Q: What does HSE06 give for BCePRu2 in Cmcm?
A: The volume is 15.0 Å³/atom.

Task: estimate the r2SCAN result for PdRu3Sc4 in Cmmm.
Answer: volume 16.7 Å³/atom

Q: What does PET-OMat-S (machine-learned potential) give for ordered Hf0.5Zr0.5O2 in P-4m2?
A: The volume is 11.4 Å³/atom.

Task: estimate the PBEsol result for F5ScSr in Immm.
Answer: volume 17.3 Å³/atom

Task: estimate the HSE06 result for IrOSr6 in P-31m (uniaxially strained by -0.8% along [0001]).
Answer: volume 40.2 Å³/atom

Q: What does r2SCAN+rVV10 give for NaCl-type CsH?
A: The volume is 31.3 Å³/atom.
When it is measured, the volume is 32.40 Å³/atom (diffraction).

Q: What does rev-vdW-DF2 give for Pt4S7Se3Sn in P3m1 (at 3 gigapascals)?
A: The volume is 18.6 Å³/atom.

Q: What does rev-vdW-DF2 give for C7Ge8Si in P3m1?
A: The volume is 13.8 Å³/atom.

Q: What does PBEsol give for GeHf3O in Cmcm (uniaxially strained by -2.4% along [100])?
A: The volume is 15.8 Å³/atom.

Q: What does PBEsol give for CuAsSe in Pbcn?
A: The volume is 21.0 Å³/atom.
Measurements on it find a volume of 21.29 Å³/atom (diffraction).

Task: estimate the r2SCAN result for O6Sc2SrZr in P4/mmm.
Answer: volume 12.6 Å³/atom

Task: estimate the r2SCAN-L result for BaFePtO6 in P-31c (no spin).
Answer: volume 14.2 Å³/atom

Q: What does HSE06 give for In5LaSr4 in P4/mmm?
A: The volume is 33.2 Å³/atom.

Q: What does r2SCAN give for TiWO5 in Amm2 (-1% biaxial strain in the (010) plane)?
A: The volume is 12.8 Å³/atom.

Q: What does r2SCAN give for Ag2CuInLa4 in R-3m?
A: The volume is 27.6 Å³/atom.

Task: estimate the PBEsol result for AlCoMnPt in F-43m (ε_biax = -1% in the (110) plane).
Answer: volume 12.8 Å³/atom

Q: What does SevenNet-0 (machine-learned potential) give for AlCo2Rh2Ti2Zn in P-4m2?
A: The volume is 13.5 Å³/atom.

Q: What does PBEsol give for Ag2AuPt in R-3m (uniaxially strained by -1.2% along [0001])?
A: The volume is 16.1 Å³/atom.

Q: What does r2SCAN give for CuLi7 in Pmmm?
A: The volume is 18.1 Å³/atom.

Q: What does PBEsol give for AsRu3 in Pm-3n?
A: The volume is 14.0 Å³/atom.

Task: estimate the PBEsol result for HfPtTi2 in Ama2.
Answer: volume 16.7 Å³/atom

Q: What does vdW-DF2 give for TiZr3S6Se2 in R-3m?
A: The volume is 25.2 Å³/atom.

Task: estimate the PBEsol result for CuAu-ordered CuInSe2.
Answer: volume 24.1 Å³/atom
As measured, CuInSe2 (I-42d) has a volume of 24.29 Å³/atom (diffraction).

Q: What does r2SCAN+D3(BJ) give for C20H28I2O4 in P21/c?
A: The volume is 10.1 Å³/atom.